{"compound": "AlFeNi2", "space_group": "P4/mmm", "method": "revPBE", "density of electronic states g(E) within roughly 0.2 eV on either side of the Fermi level [states/eV per atom]": 0.800, "average v_F [10⁵ m/s]": 3.154, "spin polarization ratio near the Fermi energy [%]": -51.58, "largest local spin magnetic moment μ_spin [μ_B]": 2.764}
{"compound": "GeC", "space_group": "Pm", "method": "GGA-PBE", "V/N [Å^3/atom]": 13}
{"compound": "CrZrN2", "space_group": "P4/mmm", "method": "r²SCAN", "aggregate compressional wave velocity V_P [km/s]": 8.242, "transverse acoustic velocity v_T in polycrystalline form [km/s]": 4.873, "θ_D from elastic constants [K]": 724.5}
{"compound": "GaInP2", "space_group": "P3m1", "system": "(0001) biaxial strain, ε = -0.8%", "method": "r2SCAN+D3(BJ)", "calculated band gap E_g [eV]": 1.2, "experimental value": "unstrained GaInP2 (alloy, F-43m): band gap 1.9 eV (295 K)"}
{"compound": "O6Pb2TaTi", "space_group": "P4/mmm", "method": "AM05", "V/N [Å^3/atom]": 13}
{"compound": "MgO2Zn", "space_group": "P4/mmm", "system": "uniaxial strain ∥ [110]: -2.4%", "method": "r2SCAN+D3(BJ)", "calculated band gap E_g [eV]": 2.1, "experimental value": "MgO2Zn (alloy, P63mc): band gap 4.5 eV (film)"}
{"compound": "BiTeTh", "space_group": "P4/nmm", "method": "TPSS", "remark": "doubtful: it includes the strain energy of another functional's geometry", "formation energy from the elements [eV atom⁻¹]": -1.0}
{"compound": "Pb3S4Zn", "space_group": "R-3m", "system": "under an applied pressure of 0.5 GPa", "method": "GGA-PBEsol", "V/N [Å^3/atom]": 23}
{"compound": "In3GaS4", "space_group": "Cm", "method": "PBE+D3(BJ)", "direction-averaged hole mass m_h (harmonic mean) [m_0]": 0.284}
{"compound": "MgS2SeZn2", "space_group": "P3m1", "system": "(0001)-plane biaxial strain: +3%, cell clamped out of plane", "method": "vdW-DF-C09", "calculated band gap E_g [eV]": 1.6}
{"compound": "MoSeTe", "system": "sheet, +4.8% biaxial strain in its plane", "method": "GGA-PBE", "calculated band gap E_g [eV]": 0.6}
{"compound": "Br3CsSc", "space_group": "P63/mmc", "method": "SevenNet-l3i5 (machine-learned potential)", "V/N [Å^3/atom]": 35}
{"compound": "B5Mn3Zn9", "space_group": "P-62m", "method": "GGA-PBE", "V/N [Å^3/atom]": 12}
{"compound": "TaTiW2", "space_group": "P4/mmm", "method": "MS2", "calculated band gap E_g [eV]": 0.0}
{"compound": "MoN2W", "space_group": "Pmma", "method": "PET-OMat-S (machine-learned potential)", "lowest optical-branch frequency at the BZ center (negative for an imaginary mode) [cm⁻¹]": -79.14}
{"compound": "CdSSeZn", "space_group": "P3m1", "system": "uniaxial strain ∥ [0001]: +1.2%", "method": "GGA-PBEsol", "lowest optical-branch frequency at the BZ center (negative for an imaginary mode) [cm⁻¹]": 46.22}
{"compound": "germanium selenide", "space_group": "P63/mmc", "method": "LDA", "V/N [Å^3/atom]": 21, "experimental value": "GeSe (Pnma): volume 22.57 Å³/atom (diffraction)"}
{"compound": "B20 chromium monosilicide", "system": "(001) biaxial strain, ε = +3%", "method": "GGA-PBEsol", "density of electronic states g(E) within roughly 0.2 eV on either side of the Fermi level [states/eV per atom]": 1.147, "strain energy [meV atom⁻¹]": 27.66, "average in-plane normal stress (+ tensile, − compressive) [GPa]": 11.81}
{"compound": "Pb2STe", "space_group": "R-3m", "method": "r²SCAN", "V/N [Å^3/atom]": 31}
{"compound": "GeSiW", "space_group": "Cmcm", "system": "+1.6% uniaxial deformation along [100], cell otherwise fixed", "method": "PET-OMAD-S (machine-learned potential)", "strain energy [meV atom⁻¹]": 4.541, "axial stress under uniaxial loading (tensile positive) [GPa]": 6.295}
{"compound": "Al8BC5", "space_group": "R-3m", "system": "+1.6% uniaxial strain along [0001], other dimensions held", "method": "GGA-PBEsol", "remark": "doubtful", "density of electronic states g(E) within roughly 0.4 eV on either side of the Fermi level [states/eV per atom]": 0.152}
{"compound": "Al2N6Sc3Y", "space_group": "C2", "system": "(001)-plane biaxial strain: +2%, cell clamped out of plane", "method": "GGA-PBEsol", "calculated smallest direct gap [eV]": 1.358}
{"compound": "zircon-type bismuth vanadate", "system": "under an applied pressure of 3 GPa", "method": "GGA-PBEsol", "V/N [Å^3/atom]": 14, "experimental value": "BiVO4 (I41/amd) at ambient pressure: volume 14.63 Å³/atom (diffraction)"}
{"compound": "CN4Nb3Ta2", "space_group": "P3m1", "method": "MACE-MPA-0 (machine-learned potential)", "incompressibility [GPa]": 363}